Calculated properties

We ran MACE-MPA-0 (machine-learned potential) on NbCu intermetallic (P-6m2) and found that its min. optical phonon freq. at Γ (imag. as negative) is 75.63 cm-1.
We ran DFT-PBE on yttrium palladium germanide (YPd₃Ge) (P4mm) and found that its min. optical phonon freq. at Γ (imag. as negative) is 50.60 cm-1.
When h-BN (P63/mmc) (+3% uniaxial strain along [11-20], other dimensions held) is calculated with GFN1-xTB (tight binding), the min. optical phonon freq. at Γ (imag. as negative) is 18.60 cm-1.
When a sheet of CrCl3 (on the lattice of CrBr3) is calculated with DFT-r2SCAN, the min. optical phonon freq. at Γ (imag. as negative) is 98.97 cm-1.
When Na2Mg5Sn3 (I4/mmm) is calculated with PET-OMAD-S (machine-learned potential), the min. optical phonon freq. at Γ (imag. as negative) is 46.99 cm-1.
Experiment gives unstrained GaLiO2 (Pna21) an electronic permittivity of 3.027 (along a, ellipsometry) and a refractive index of 1.7835 (single crystal, at 470 nm, middle principal value). We ran DFT-PBEsol on α-GaLiO₂ (+1.2% uniaxial strain along [11-20]) and found that its min. optical phonon freq. at Γ (imag. as negative) is 204.1 cm-1, its ε_∞ (isotropic average) is 3.749 and its directionally averaged long-wavelength refractive index is 1.936.
When ordered ScGa₀.₅Al₀.₅O₃ (Cm) is calculated with DFT-PBEsol, the min. optical phonon freq. at Γ (imag. as negative) is 42.89 cm-1.
When hcp Ag (P6₃/mmc) is calculated with DFT-r2SCAN, the min. optical phonon freq. at Γ (imag. as negative) is 64.57 cm-1.
When a sheet of VTeSe is calculated with DFT-PBE, the min. optical phonon freq. at Γ (imag. as negative) is 100.9 cm-1.
We ran PET-OMAD-S (machine-learned potential) on W3Nb2 (I4/mmm) and found that its min. optical phonon freq. at Γ (imag. as negative) is 96.91 cm-1.
When hafnium molybdenum sulfide (HfMoS₃) (P2₁/m) is calculated with MACE-MPA-0 (machine-learned potential), the min. optical phonon freq. at Γ (imag. as negative) is 79.19 cm-1.
When ScZnInO4 (R3m) is calculated with DFT-PBEsol, the min. optical phonon freq. at Γ (imag. as negative) is 79.28 cm-1, the ε_∞ (isotropic average) is 4.652 and the directionally averaged long-wavelength refractive index is 2.157.
We ran PET-OMat-S (machine-learned potential) on SnSi7 (P-43m) (+1.5% uniaxial strain along [110], other dimensions held) and found that its min. optical phonon freq. at Γ (imag. as negative) is 99.81 cm-1.
We ran DFT-PBE on ordered Si₀.₅Ge₀.₅ (Pmma) (-1% biaxial strain in the (001) plane) and found that its min. optical phonon freq. at Γ (imag. as negative) is 100.3 cm-1.
We ran Tersoff (force field) on 4H-SiC (P6₃mc) (+1.5% biaxial strain in the (0001) plane) and found that its min. optical phonon freq. at Γ (imag. as negative) is 230.2 cm-1.
When ordered Si₀.₅Ge₀.₂₅Sn₀.₂₅ (Pmm2) (+1% biaxial strain in the (001) plane) is calculated with DFT (LDA), the min. optical phonon freq. at Γ (imag. as negative) is 77.24 cm-1.
We ran vdW-DF-C09 on GaBP₂ (P3m1) (+2% uniaxial strain along [0001]) and found that its min. optical phonon freq. at Γ (imag. as negative) is 117.2 cm-1.
When ordered Cd₀.₂₅Hg₀.₂₅Zn₀.₅S (P3m1) (+1.2% biaxial strain in the (0001) plane) is calculated with Stillinger-Weber (force field), the min. optical phonon freq. at Γ (imag. as negative) is 46.67 cm-1.
We ran BLYP on a sheet of indium bromide (InBr₃) and found that its min. optical phonon freq. at Γ (imag. as negative) is 43.16 cm-1.
When GaIn₂PSb₂ (P3m1) is calculated with PET-OMat-S (machine-learned potential), the min. optical phonon freq. at Γ (imag. as negative) is 30.96 cm-1.
We ran PBE+U+D3(BJ) on Cu2InAlO4 (P-3m1) and found that its min. optical phonon freq. at Γ (imag. as negative) is 39.24 cm-1.
When Pb₂CGe (P-4m2) is calculated with DFT-PBEsol, the min. optical phonon freq. at Γ (imag. as negative) is 39.32 cm-1.
When a sheet of ordered W₀.₅Mo₀.₅S₂ (+6% uniaxial strain in its plane, at right angles to a shortest lattice vector) is calculated with GFN1-xTB (tight binding), the min. optical phonon freq. at Γ (imag. as negative) is 110.6 cm-1.
When tantalum iridium oxide (Ta₃IrO₈) (P2/m) is calculated with PET-OMat-S (machine-learned potential), the min. optical phonon freq. at Γ (imag. as negative) is 62.93 cm-1.